First-principles data

VFe₂Pd₆ (Fmmm, orthorhombic)
functional: MACE-MPA-0 (machine-learned potential)
lowest optical phonon frequency at Γ (imaginary shown as negative): 102.3 1/cm

SrCuO2 (Cmcm), (100) surface, 5.4 Å film
functional: r2SCAN meta-GGA
computed band-gap energy: 0.00 eV
experimental value: SrCuO2 (Cmcm): optical gap = 1.42 eV (roughly, for light polarised along the Cu–O chains, at 300 K, by optical absorption and photoreflectance, on a single crystal)

Hf₂TiMoN₂ (Amm2, orthorhombic), (010) surface plane, 14.9 Å film
functional: DFT (PBEsol)
E_vac − E_F: 3.76 eV

Rb₂AuBi (Cmcm, orthorhombic)
functional: HSE06 hybrid DFT
computed largest energy gap near the Fermi level: 1.287 eV
computed HOMO-LUMO gap: 1.287 eV

Ag₂CdP₂S₆ (C2/c, monoclinic), free-standing 2D crystal, 2 layers
functional: DFT-LDA
computed band-gap energy: 1.74 eV
experimental value: bulk Ag2CdP2S6 (C2/c): band gap = 2.49 eV (298 K, diffuse reflectance)

Au₆Ag₅Cu (Immm, orthorhombic), (001) surface plane, 18.2 Å film
functional: HSE06 hybrid DFT
average DOS within approximately ±0.2 eV of the Fermi level: 0.259 states/eV per atom

Ta₅MoN₆ (P31m, trigonal), neutral Ta vacancy (6-fold site), 36-atom cell, from the pure elements
functional: r²SCAN+SOC
remark: doubtful: it includes the strain energy of another functional's geometry
formation enthalpy: 1.91 eV

Mg₄La₂PdAu (Amm2, orthorhombic), Ni dopant on an Au site, 1 in 4
functional: DFT (PBEsol)
energy of substitution: 1.12 eV

double perovskite MgLa₂PtO₆, (010) surface plane, 8.5 Å film
functional: HSE06 hybrid DFT
computed band-gap energy: 1.94 eV

Sc₃VRu₄ (P4/mmm, tetragonal), (110) surface plane, 10.9 Å film
functional: optB88-vdW
remark: doubtful: it includes the strain energy of another functional's geometry
γ_surf: 2.15 J m⁻²

RbNa₂Bi (Pmmn, orthorhombic), (010) surface plane, 10.8 Å film
functional: HSE06 hybrid DFT
computed band-gap energy: 0.53 eV

CoPdNi₃ (R3m, rhombohedral), (112̄0) surface plane, 5.1 Å film
functional: r2SCAN meta-GGA
average nearest-neighbor distance: 2.394 Å
slab thickness between the outermost nuclei: 4.261 Å
separation of the closest pair of atoms: 2.315 Å

VRu₃ (Cmcm, orthorhombic)
functional: r2SCAN meta-GGA
average DOS within approximately ±0.4 eV of the Fermi level: 1.137 states/eV per atom

ScRu₂RhGa₄ (R3̄m, rhombohedral), Sn dopant on a Ga site (next to 6 Ga, 1 Rh, 4 Ru and 3 Sc), 1 in 16
functional: WC
average DOS within approximately ±0.4 eV of the Fermi level: 0.376 states/eV per atom

Ba₃OS₂ (P3̄m1, trigonal), neutral S vacancy, 24-atom cell
functional: HSE06 hybrid DFT
remark: doubtful: the moment doesn't fit the electron count, so bands are partly filled on this k-mesh
computed largest energy gap near the Fermi level: 1.789 eV
computed HOMO-LUMO gap: 0.000 eV
total magnetic moment per cell: 1.5 Bohr magnetons
largest atomic spin magnetic moment: 0.025 Bohr magnetons

Sc₃Zn₄Al₂ (C2/m, monoclinic), (001) surface plane, 7.3 Å film
functional: r2SCAN meta-GGA
average nearest-neighbor distance: 2.621 Å
slab thickness between the outermost nuclei: 5.262 Å
separation of the closest pair of atoms: 2.498 Å

BeO (P4₂/mnm, tetragonal)
functional: r2SCAN meta-GGA
computed largest energy gap near the Fermi level: 8.049 eV
computed HOMO-LUMO gap: 8.049 eV
experimental value: BeO (P63mc): band gap = 10.6 eV

YNi₂Sb₂ (P4/nmm, tetragonal), (100) surface plane, 8.7 Å film
functional: r2SCAN meta-GGA
average nearest-neighbor distance: 2.557 Å
slab thickness between the outermost nuclei: 7.341 Å
separation of the closest pair of atoms: 2.421 Å

SiC (P3m1), Te substituting for Si (site 4 of 5), 1 in 20
functional: HSE06 hybrid DFT
computed largest energy gap near the Fermi level: 1.929 eV
computed HOMO-LUMO gap: 0.000 eV
experimental value: undoped SiC (4H, P63mc): band gap = 3.26 eV (300 K)

Nb₇WCo₁₆ (P4̄3m, cubic)
functional: HISS
remark: doubtful: it includes the strain energy of another functional's geometry
alloy formation enthalpy from the Fd3̄m parent compounds NbCo₂ and WCo₂: 86.65 meV/atom

Cs₈K₂Cu₂O₄TeS (I4/mmm, tetragonal)
functional: r2SCAN meta-GGA
remark: doubtful
direction-averaged hole mass m_h (harmonic mean): 2.265 m0

Ni₆Zn₂Ge, (101̄0)-oriented film, about 12 Å thick (on the ordered crystal's own axes), with Pd for the outermost Ni
functional: HSE06 hybrid DFT
average DOS within approximately ±0.2 eV of the Fermi level: 0.445 states/eV per atom

Co₂PdNi (P3m1, trigonal)
functional: DFT (PBEsol)
remark: doubtful: the average over energy may be far from the value at the Fermi level itself, and can even change the other way
average DOS within approximately ±0.4 eV of the Fermi level: 1.115 states/eV per atom

Nb₃WCN₃ (P3m1, trigonal), O dopant on a N site (site 1 of 3), 1 in 12
functional: DFT-LDA
remark: doubtful: it includes the strain energy of another functional's geometry
energy of substitution: -1.49 eV